Simulation summary

Task: estimate the SG4 result for Rb2KTeH (space group P4/mmm) (remark: without LO-TO splitting).
Answer: highest zone-center phonon frequency 677 cm-1

Q: What does r2SCAN give for LuNi2Si2 (space group I4/mmm) (under uniaxial strain of -2% in the [100] direction) (remark: without LO-TO splitting)?
A: The highest zone-center phonon frequency is 428 cm-1.

Task: estimate the MACE-MPA-0 (machine-learned potential) result for ScZrRu2 (space group P4/mmm) (remark: without LO-TO splitting).
Answer: highest zone-center phonon frequency 271 cm-1

Task: estimate the PBEsol result for SrCu2O2 (space group I41/amd) (remark: without LO-TO splitting).
Answer: highest zone-center phonon frequency 610 cm-1

Q: What does HSE06 give for cubic stannic oxide (space group Pa-3) (+1% [111] uniaxial strain, lateral dimensions fixed) (remark: without LO-TO splitting)?
A: The highest zone-center phonon frequency is 661 cm-1.
Experiment gives unstrained SnO2 (rutile (cassiterite), P42/mnm) a highest zone-centre phonon of 773 cm⁻¹ (Raman).

Task: estimate the r2SCAN result for B5N3PAs (space group Imm2) (remark: without LO-TO splitting).
Answer: highest zone-center phonon frequency 1038 cm-1

Task: estimate the PET-OMat-S (machine-learned potential) result for Sc4SiSeS2 (space group P2/m) (remark: without LO-TO splitting).
Answer: highest zone-center phonon frequency 359 cm-1

Q: What does HSE06 give for Ag4TiTe3S (space group Cm) (remark: without LO-TO splitting)?
A: The highest zone-center phonon frequency is 378 cm-1.